According to HSE06, La3CuSiS7 in No. 173 has a calculated minimum direct energy gap of 2.847 eV.
At the PET-OMat-S (machine-learned potential) level, In4Al2Sb3As3 in No. 115 (+1.2% biaxial strain in the (001) plane) shows an E_strain of 1.787 meV atom⁻¹ and a mean biaxial stress (tension positive) of 0.753 GPa.
According to r2SCAN, PdSn4 in No. 68 (+3% uniaxial strain along [100]) has a unit-cell parameter a of 6.678 Å, a unit-cell parameter b of 11.61 Å, a c-axis length of 6.310 Å, a density of 7.896 g cm⁻³, a nearest-neighbor distance averaged over all atoms of 2.819 Å and a minimum first-shell coordination distance d_min of Pd of 2.819 Å. Experimentally, PdSn4 (Ccce) has a = 6.442, b = 11.445, c = 6.389 Å (diffraction, on the paper's own axes).
According to rigid-ion Morse (force field), ordered Sn0.5Si0.5O2 in No. 216 has an atomic volume of 23 Å^3/atom.
According to r²SCAN+rVV10, ordered Zr0.5Hf0.5SeTe in No. 10 (+3% uniaxial strain along [100]) has a unit-cell parameter a of 6.789 Å, a unit-cell parameter b of 3.864 Å, a c-axis length of 6.679 Å, a density of 6.486 g cm⁻³, a nearest-neighbor distance averaged over all atoms of 2.745 Å and a minimum first-shell coordination distance d_min of Zr of 2.701 Å.
According to revTPSS, ordered AlTe0.5S0.5 in No. 123 has a mean density of states in a window of roughly ±0.2 eV centred on E_F of 0.347 states/eV per atom and a mean Fermi speed of 8.474 10⁵ m/s.
At the r2SCAN level, cadmium diarsenide in No. 98 (+1% biaxial strain in the (110) plane) shows a calculated band gap E_g of 0.5 eV. Experiment gives unstrained CdAs2 (I4122) a band gap of 1.0 eV (approximate value, crystalline).
According to HSE12s, MnNiSe2O8 in No. 164 (remark: not the ground state) has a net magnetization of 0.6 μ_B/atom.
According to r2SCAN, Mg2Ag3Cd3 in P-6m2 (-0.8% uniaxial strain along [1-100]) has an atomic volume of 19 Å^3/atom.
At the PET-OMat-S (machine-learned potential) level, CuAu-type NiPt (+1.2% biaxial strain in the (100) plane) shows an E_strain of 3.942 meV atom⁻¹ and a mean biaxial stress (tension positive) of 3.926 GPa.
At the PBEsol level, K2LiMoO3F3 in No. 146 shows a m_e* of 2.93 m0.
At the DD-PBE0 level, LaFI2 in P63/mmc shows a calculated minimum direct energy gap of 4.289 eV.
According to HSE03, CuAu-I-type PtMn (+3% biaxial strain in the (100) plane, other dimensions held) (remark: doubtful: the run may have ended in a false, metastable or unconverged electronic or spin state) has a mean density of states in a window of roughly ±0.4 eV centred on E_F of 0.296 states/eV per atom.
According to SevenNet-l3i5 (machine-learned potential), CoPtPdNi5 in No. 123 has an atomic volume of 12 Å^3/atom.
According to PBEsol, ZnSn4Se5 in No. 166 has a mean density of states in a window of roughly ±0.2 eV centred on E_F of 0.067 states/eV per atom.
At the WC level, L12 Fe3Ga (+1.5% uniaxial strain along [111]) shows a mean density of states in a window of roughly ±0.2 eV centred on E_F of 0.481 states/eV per atom, a mean Fermi speed of 2.784 10⁵ m/s, a near-E_F spin polarization of -29.13 % and a maximum site-projected spin moment of 2.348 μ_B. Measurements on unstrained Fe3Ga (Fm-3m) find an ordered moment of 1.5 μB (for Fe, 298 K, site A).
At the r2SCAN level, La4PdO7 in No. 12 shows a calculated minimum direct energy gap of 1.233 eV.
At the PET-OMat-S (machine-learned potential) level, CoIrCuZn in No. 216 (remark: without LO-TO splitting) shows a top zone-centre optical mode of 213 1/cm.
At the LDA level, PtSnMoTe6 in No. 156 shows a calculated band gap E_g of 0.0 eV.
At the rVV10 level, C6H4Br2O2S in Pc (+2% biaxial strain in the (001) plane) shows an E_strain of 0.720 meV atom⁻¹ and a mean biaxial stress (tension positive) of 0.411 GPa.
According to PBEsol, Sc3SnO2 in No. 194 (on the lattice of Sc3SnN2) has a mean density of states in a window of roughly ±0.4 eV centred on E_F of 0.504 states/eV per atom, a G_VRH of 75.00 GPa, a Young's modulus (Voigt–Reuss–Hill average) of 186.1 GPa, an elastic stiffness c11 of 215.6 GPa, an elastic stiffness c12 of 61.39 GPa and an elastic stiffness c13 of 79.46 GPa.
According to PET-MAD-S 1.6 (machine-learned potential), SrCuSb in No. 194 has an atomic volume of 26 Å^3/atom.
At the HSE06 level, ordered GeSe0.5Te0.5 in No. 8 shows a calculated band gap E_g of 0.9 eV.
According to PBEsol, CoRh3As4P4 in No. 1 (remark: doubtful) has a m_e* of 0.37 m0.
According to r2SCAN, LaCu2As2 in No. 164 has a mean density of states in a window of roughly ±0.2 eV centred on E_F of 0.570 states/eV per atom.
At the PBEsol level, Ru2Ge in No. 194 shows an atomic volume of 14 Å^3/atom.
At the r²SCAN+D3(BJ) level, CH4N2Te in No. 129 shows an elastic stiffness c33 of 55.84 GPa, an elastic stiffness c44 of 8.05 GPa and a ν_VRH of 0.299.
At the r2SCAN level, ordered Ba1.5Ca0.5Ti2O5 in No. 139 shows a mean density of states in a window of roughly ±0.4 eV centred on E_F of 0.315 states/eV per atom, a near-E_F spin polarization of 18.40 %, a G_VRH of 75.70 GPa, a Young's modulus (Voigt–Reuss–Hill average) of 190.8 GPa, an elastic stiffness c11 of 303.3 GPa and an elastic stiffness c12 of 97.02 GPa.
At the SevenNet-l3i5 (machine-learned potential) level, CrCo2CuN in No. 123 shows an atomic volume of 10 Å^3/atom.
At the AM05 level, MnBPb in No. 11 (spins up-up-down-down) shows a mean density of states in a window of roughly ±0.4 eV centred on E_F of 0.817 states/eV per atom, a maximum site-projected spin moment of 2.249 μ_B and an energy relative to the solution from a ferromagnetic initial guess of 72.56 meV per Mn atom.
At the r2SCAN level, CaCuZn2Se4 in No. 121 (-1.2% uniaxial strain along [110]) shows an atomic volume of 25 Å^3/atom.
At the HSE06+D3 level, CH6F6N3Sb in R-3m shows a calculated minimum direct energy gap of 4.716 eV.